Within DFT (r2SCAN), Sr2Pt6GaGe (C2/m) is found to have a volume of 20.9 Å³/atom.
Within r²SCAN+rVV10, tetragonal CdIn2F4 (I4/mmm) is found to have a volume of 16.2 Å³/atom.
Cs3Ce2AcS6 (C2/m) was studied in r²SCAN+rVV10, where its volume equals 32.5 Å³/atom.
Within DFT (r2SCAN), trigonal Sr2ZnMnO2S2 (P3m1) is found to have a volume of 19.5 Å³/atom.
Within r²SCAN+rVV10, monoclinic Fr5PaO5 (C2/m) is found to have a volume of 26.4 Å³/atom.
Within r²SCAN+U, triclinic CoTi3V2(PO4)6 (P1) is found to have a volume of 12.2 Å³/atom.
rhombohedral Rb2InAt6O18 (R-3) was studied in DFT (r2SCAN), where its volume equals 15.8 Å³/atom.
Within DFT (r2SCAN), SrPtAl3 (Pnma) is found to have a volume of 20.4 Å³/atom.
hexagonal Ca3Sn2S7 (P63) was studied in r²SCAN+rVV10, where its volume equals 25.8 Å³/atom.
Within r²SCAN+rVV10, MgCdCl4 (C2/m) is found to have a volume of 23.4 Å³/atom.
Within DFT (r2SCAN), orthorhombic SrPt6Au6 (Immm) is found to have a volume of 18.1 Å³/atom.
Within r²SCAN+rVV10, monoclinic CoNb2Se6 (C2/m) is found to have a volume of 21.8 Å³/atom.
Within DFT (r2SCAN), tetragonal La2Au3Al4Sb (P-4m2) is found to have a volume of 21.5 Å³/atom.
Within r²SCAN+rVV10, orthorhombic Bi2CuS4 (Pnma) is found to have a volume of 24.9 Å³/atom.
Ca5Mn8O13 (R3m) was studied in r²SCAN+U, where its volume equals 12.0 Å³/atom.
C18H15FO (Pc) was studied in r²SCAN+rVV10, where its volume equals 9.1 Å³/atom.
rhombohedral Na4Sc3PuS8 (R-3m) was studied in DFT (r2SCAN), where its volume equals 21.1 Å³/atom.
tetragonal Ni3Zn2Al (P4/mmm) was studied in DFT (r2SCAN), where its volume equals 11.6 Å³/atom.
Within DFT (r2SCAN), cubic Ce2Pd21Si6 (Fm-3m) is found to have a volume of 15.7 Å³/atom.
orthorhombic Rb2CeF6 (Immm) was studied in DFT (r2SCAN), where its volume equals 18.7 Å³/atom.
rhombohedral Sc4Rh2PtZn (R-3m) was studied in DFT (r2SCAN), where its volume equals 17.3 Å³/atom.
NaMg2GaS4 (I-42m) was studied in DFT (r2SCAN), where its volume equals 22.8 Å³/atom.
Within DFT (r2SCAN), monoclinic SrLa2TeO7 (P21/c) is found to have a volume of 14.4 Å³/atom.
monoclinic Pd3Cu2Au4 (C2/m) was studied in DFT (r2SCAN), where its volume equals 15.4 Å³/atom.
When Nd2V2O4(SeO3)4·H2O (C2/c) is measured, the volume is 13.22 Å³/atom (293 K, diffraction). Within DFT (r2SCAN), monoclinic Nd2V2O4(SeO3)4·H2O (C2/c) is found to have a volume of 13.3 Å³/atom.
hexagonal Nb4SnGeB2 (P-6m2) was studied in DFT (r2SCAN), where its volume equals 15.7 Å³/atom.
trigonal RbTl3Cr2Cl9 (P-3m1) was studied in r²SCAN+U+rVV10, where its volume equals 28.9 Å³/atom.
Experimentally, C3H9Cl2PPt (P21/c) has a volume of 12.46 Å³/atom (293 K, diffraction). Within r²SCAN+rVV10, C3H9Cl2PPt (P21/c) is found to have a volume of 11.8 Å³/atom.
Within DFT (r2SCAN), Y4CuAg (P4/mmm) is found to have a volume of 26.2 Å³/atom.
Within DFT (r2SCAN), orthorhombic YPt4 (Imma) is found to have a volume of 17.1 Å³/atom.
rhombohedral K3PaU3S8 (R-3m) was studied in r²SCAN+rVV10, where its volume equals 28.4 Å³/atom.
trigonal EuB12H12 (P31c) was studied in DFT (r2SCAN), where its volume equals 9.6 Å³/atom.